## NaP (space group P2$_1$2$_1$2$_1$)
r2SCAN+rVV10 results
magnetic moment per atom: 0.00 μB per atom

## GaNb$_4$B (101) (space group P4/mcc)
DFT-r2SCAN results
workfunction: 3.72 eV

## PdNiSi$_2$ (011) (space group Pmc2$_1$), ISPIN = 1
DFT-r2SCAN results
specific surface energy: 1.63 J/m²

## CaPtBi2 (space group P4/nmm)
r2SCAN+rVV10 results
enthalpy of formation: -0.60 eV atom⁻¹

## Ce2NiRh3 (space group R-3m)
DFT-r2SCAN results
largest atomic magnetic moment: 0.73 μB
μ_0M_s: 0.16 T
magnitude of the spin polarization at the Fermi level: 54 %
lowest energy among non-FM spin configurations, referenced to FM: 10 meV per magnetic atom

## LaAsSe4 (space group P-1), (001) surface
band alignment in G0W0 (on r2SCAN's bands) results
G0W0 ionization potential: 6.68 eV
depth of the G0W0 conduction band minimum below the vacuum level at the most stable surface: 5.35 eV

## Ru$_5$Zr$_4$Y (11-20) (space group R-3m)
DFT-r2SCAN results
workfunction: 4.00 eV

## Sc2Ir5GeB2 (space group P4/mbm), (111) surface
DFT-r2SCAN results
workfunction: 4.01 eV

## Ag4Hg3Sn2Se9 (space group P1)
DD-RSH-CAM with spin-orbit coupling results
calculated smallest vertical gap relative to the band gap E$_g$, both from DD-RSH-CAM: 0.00 eV

## NaTa3O8 (space group Ibam)
DFT-r2SCAN results
cell volume per atom: 11.0 Å3/atom
experiment: volume = 11.05 Å³/atom (diffraction)

## K$_3$TlSe$_2$O$_6$ (space group P-3)
DFT-HSE06 results
enthalpy of formation: -1.30 eV atom⁻¹

## AlAuLu (11-21) (space group P-62m)
DFT-r2SCAN results
r2SCAN-calculated fluorine adsorption energy ΔE_F: -2.829 eV

## Ta$_3$TiB$_4$ (space group Pmm2)
DFT-r2SCAN results
G-modulus: 222 GPa
Young's modulus: 527 GPa

## TlO$_2$H (space group Pmn2$_1$)
DFT-r2SCAN results
cell volume per atom: 11.3 Å3/atom

## Zn$_6$RhCa$_2$ (0001) (space group P-3m1)
DFT-r2SCAN results
specific surface energy: 0.98 J/m²

## TaYN$_2$ (space group Pnma)
DFT-PBEsol results
density ρ: 10.09 g/cm^3
signed distance to the hull of all other phases (positive above): 17 meV per atom
N(E$_F$): 0.21 per eV per atom